First-principles data

RPBE with the computational hydrogen electrode predicts that a monolayer Pt skin over 1 ML of Cu on Pt(111) has an oxygen reduction overpotential of 0.504 V and a HER overpotential of 0.16 V.
DFT (PBEsol) predicts that HgZr3 in Pm-3m, #221 has an enthalpy of formation of -0.2 eV/atom.
r2SCAN meta-GGA predicts that VRhO4 in Pnma, #62 has a net spin moment of 0.0 μ_B/atom.
r2SCAN meta-GGA predicts that V4BaNa2N8 in P4mm, #99 has a crystal density of 3.75 g/cm³, an energy relative to competing phases of 73 meV per atom and a cohesive energy of 5.02 eV/atom.
PBEsol predicts that Al2O3: α-Al2O3 with 1 C and 2 Ga added, and 1 Al and 1 O removed, in charge state −1, structure a47f1d has a relative energy (starting structure = 0) of -1.02 eV.
r2SCAN meta-GGA predicts that MgSO4 in Cmcm, #63 has a computed band gap of 6.6 eV.
r2SCAN meta-GGA predicts that the (0001) Th2BaAs3 surface in P-3m1, #164 has a work function of 1.8 eV.
a fit to the RPA's screening (on r2SCAN's bands) gives Na5ICl4 in I4/m a reciprocal screening length of 1.21 Å⁻¹.
r2SCAN meta-GGA predicts that CuAlTe2 in I-42d has an enthalpy of formation of -0.4 eV/atom.
r2SCAN meta-GGA predicts that Ba3SrTa2O9 in P63/m has an enthalpy of formation of -3.3 eV/atom.
HSE06 hybrid DFT predicts that BiBaO2Cl in Cmcm, #63 has a computed band gap of 4.4 eV. Measurements on BiBaO2Cl (Cmcm) find a band gap of 3.71 eV (powder, UV-vis diffuse reflectance).
HSE06+D3 gives YSI in Pmmn, #59 a computed band gap of 3.3 eV.
PBEsol predicts that Si: silicon with 4 O added and 1 Si removed, structure 296c7c has a relative energy (starting structure = 0) of -0.55 eV.
learned potential, on a structure that it relaxed and DFT didn't gives the (0001) PtPrP surface in P63/mmc, #194 a MLIP adsorption energy E_ads of H at the MLIP-relaxed geometry of -0.88 eV, an energy of adsorption of CH3 from a machine-learning force field (MLFF) at the MLFF-relaxed geometry of -0.30 eV and a ΔE_ads(H) − ΔE_ads(CH3) (MLIP energies, MLIP-relaxed geometry) of -0.58 eV.
r2SCAN meta-GGA predicts that the (101) MnP-type MoAs surface has an E_ads(O) with this run's functional of -0.53 eV.
PET-MAD, on a structure that it relaxed and DFT didn't gives the (011) CoP surface in Pnma, #62 a MLIP adsorption energy E_ads of H at the MLIP-relaxed geometry of -0.34 eV, a MLIP adsorption energy E_ads of S at the MLIP-relaxed geometry of -0.32 eV and a difference in adsorption energies Ead(H) − Ead(S) predicted by an ML potential on its own relaxed structures of -0.02 eV.